Cd5HgTe6 (No. 156) by HSE06+D3(BJ)-ATM => computed minimum direct band gap 1.167 eV
AlVO4 (No. 65) by PBEsol => computed minimum direct band gap 0.146 eV
BaSrHf2O6 (No. 225) by r2SCAN => computed minimum direct band gap 4.259 eV
Ba2ZrTiO6 (No. 123) by revPBE => computed minimum direct band gap 2.067 eV
LaLuO3 (No. 156), biaxially strained by +1.5% in the (0001) plane by GW (G0W0 from PBE) (remark: doubtful: the result may have an error that comes from the set-up or the analysis) => computed minimum direct band gap 5.480 eV; vs measured: unstrained LaLuO3 (perovskite, Pnma): optical gap = 5.6 eV
TiZrO4 (No. 88) by PBEsol => computed minimum direct band gap 3.285 eV; vs measured: TiZrO4 (alloy, Pbcn): band gap = 3.65 eV (diffuse reflectance at room temperature)
CSi9 (No. 160) by GFN1-xTB (tight binding) (remark: doubtful: the gap is so narrow that the bands may be crossed or inverted) => computed minimum direct band gap 0.136 eV
Tl3VSe4 (No. 217) by r²SCAN0 => computed minimum direct band gap 3.109 eV
GaAlN2 (No. 156) by LDA => computed minimum direct band gap 2.932 eV
RbBiTe2 (No. 194) by HSE06 => computed minimum direct band gap 1.892 eV
NaSbF6 (No. 225) by r²SCANh => computed minimum direct band gap 6.955 eV
Li7NbO6 (No. 146) by RPBE => computed minimum direct band gap 3.930 eV
InGaN2 (No. 156), biaxially strained by -1.2% in the (0001) plane by HSE06@PBE => computed minimum direct band gap 1.233 eV; vs measured: In0.5Ga0.5N (alloy, wurtzite, P63mc): band gap = 1.75 eV (film, 295 K, optical absorption)
MgI2O6 (No. 4), +6.75% shear deformation between [010] and [001] by HSE06@PBE => computed minimum direct band gap 4.835 eV
willemite-II Si3N4 (I-43d), -1% biaxial strain in the (111) plane by HSE06@PBE => computed minimum direct band gap 5.666 eV; vs measured: unstrained Si3N4 (cubic spinel, Fd-3m): band gap = 4.8 eV (powder, soft X-ray absorption and emission spectroscopy)
PbAs2O6 (No. 162), P = 2.5 GPa by HSE06 => computed minimum direct band gap 4.090 eV
Sn2SrTi3O9 (No. 65), P = 4 GPa by LDA => computed minimum direct band gap 1.300 eV
SiO2 (No. 141) by HSE06 => computed minimum direct band gap 8.928 eV; vs measured: SiO2 (P42/mnm): optical gap = 8.75 eV (single crystal, 290 K, optical absorption threshold)
InBN2 (No. 160) by HSE06@PBE => computed minimum direct band gap 1.801 eV
Li3SbS4 (No. 217) by AM05 => computed minimum direct band gap 1.888 eV
Cd3SSeTe (Imm2) by HSE06@PBE => computed minimum direct band gap 1.268 eV
spinel CdAl2S4 by PBEsol => computed minimum direct band gap 2.508 eV; vs measured: CdAl2S4 (tetragonal, I-4): band gap = 4.2 eV (approximate)
HgZnSeTe (R3m) by HSE06 => computed minimum direct band gap 0.641 eV
MgZn2O3 (No. 146), P = 10 GPa by HSE06@PBE => computed minimum direct band gap 3.535 eV; vs measured: MgZn2O3 (alloy, P63mc): band gap = 3.99 eV (film, optical transmission)